DFT results

C$_{13}$H$_{10}$N$_{4}$O$_{5}$ (space group C2) by rev-vdW-DF2 -> calculated direct band gap 2.003 eV
Br$_{4}$Np (space group I4$_{1}$/amd), +0.75% (100) biaxial strain by DFT-PBEsol -> atomic volume 30.1 A^3/atom
AlB2-type B$_{2}$Hf (space group P6/mmm), uniaxially strained by +2% along [1$\bar{1}$00] by r2SCAN-L -> density of states N(E) averaged over approximately E$_{F}$ ± 0.2 eV 0.107 states/eV per atom, strain energy per atom 6.568 meV/atom, tension-positive uniaxial stress 10.75 GPa
PtSi (space group P6$_{3}$/mmc) by DFT (r2SCAN) -> atomic volume 15.8 A^3/atom; vs observed: PtSi (Pnma): volume 14.79 Å³/atom (diffraction)
PdTa$_{6}$V$_{2}$ (space group Immm), uniaxially strained by +1.5% along [010] by DFT-PBEsol -> density of states N(E) averaged over approximately E$_{F}$ ± 0.2 eV 0.901 states/eV per atom, strain energy per atom 2.317 meV/atom, tension-positive uniaxial stress 2.801 GPa
F$_{4}$LaLi (space group P4/mmm) by hybrid DFT (HSE06) -> calculated bandgap energy 8.95 eV
IrPtAg3Al5 (space group P4mm) by DFT (LDA) -> calculated bandgap energy 0.00 eV
Ag$_{2}$Al$_{3}$Cu$_{2}$ (space group I4mm), fixed Co$_{3}$Ag$_{2}$Cu$_{2}$ cell by DFT (r2SCAN) -> calculated bandgap energy 0.00 eV
FeGe2 (space group I4/mcm) by PBEsol+DMFT -> maximum dynamically screened moment of a d shell in the paramagnetic state 0.799 Bohr magnetons, maximum instantaneous local moment of a d shell 1.832 Bohr magnetons, quasiparticle mass enhancement 2.279
Co$_{4}$Ni$_{3}$Pt$_{3}$ (space group P3m1) by rVV10 -> density of states N(E) averaged over approximately E$_{F}$ ± 0.2 eV 1.178 states/eV per atom, spin polarization near the Fermi level -67.26 %, maximum site-projected spin moment 1.842 Bohr magnetons
In5GaAlP7 (space group R3m), +1.2% biaxial strain in the (0001) plane by hybrid DFT (HSE06) -> calculated direct band gap 1.374 eV
Co$_{3}$O$_{6}$Rb (space group C2/m) by SevenNet-l3i5 (machine-learned potential) (remark: without LO-TO splitting) -> highest-frequency Γ mode without LO–TO splitting 590 cm-1
In3AlO (space group Pm-3m) by hybrid DFT (HSE06) -> density of states N(E) averaged over approximately E$_{F}$ ± 0.2 eV 0.469 states/eV per atom
CoGd$_{10}$Sb$_{4}$Sn (space group I422) by PBE+U -> enthalpy of formation -0.72 eV/atom
Lu$_{2}$SbTe (space group Fd$\bar{3}$m) by PET-MAD-S 1.6 (machine-learned potential) -> min. optical phonon freq. at Γ (imag. as negative) 20.65 cm-1
CrPd$_{6}$Rh (space group P4/mmm) by DFT-PBEsol (remark: not the ground state; doubtful) -> density of states N(E) averaged over approximately E$_{F}$ ± 0.2 eV 1.484 states/eV per atom, spin polarization near the Fermi level 31.87 %, VRH shear modulus G 78.22 GPa, Hill-averaged Young's modulus 207.7 GPa, C11 338.6 GPa, C12 101.7 GPa
HgMgS$_{2}$ (space group C2/c) by DFT-PBEsol -> density ρ 5.653 g cm⁻³, average nearest-neighbor distance 2.398 Å, a-axis length 6.642 Å, lattice parameter b 3.948 Å, c-axis length 12.96 Å, cell angle beta (conventional cell) 92.25 deg
F$_{6}$InV (space group Fm$\bar{3}$m), fixed LuVF$_{6}$ cell by PBEsol+DMFT -> maximum dynamically screened moment of a d shell in the paramagnetic state 1.971 Bohr magnetons, maximum instantaneous local moment of a d shell 2.078 Bohr magnetons
Fe$_{3}$Mn$_{2}$Pd$_{3}$ (space group Pmmm), (001) in-plane biaxial strain of +1.6%, no out-of-plane cell relaxation by PET-OMat-S (machine-learned potential) (remark: not the ground state) -> strain energy per atom 6.890 meV/atom, average in-plane stress (tensile positive) 4.766 GPa
BiO$_{6}$Sc$_{3}$ (space group R$\bar{3}$) by rSCAN -> electron band mass 1.73 mₑ
Hf$_{4}$S$_{3}$Se$_{5}$ (space group Pm), Pm chemical order, 33% hetero-pairs by RS-DDH -> calculated direct band gap 1.208 eV
SeSr$_{4}$Te$_{3}$ (space group Cmmm), uniaxially strained by +1.2% along [100] by DFT (r2SCAN) -> atomic volume 36.2 A^3/atom
Rh2B (space group Pnnm), at 4 GPa by rSCAN -> density of states N(E) averaged over approximately E$_{F}$ ± 0.2 eV 0.808 states/eV per atom
Fe$_{7}$N$_{2}$Tl (space group P4/mmm) by SCAN (remark: doubtful) -> atomic volume 11.9 A^3/atom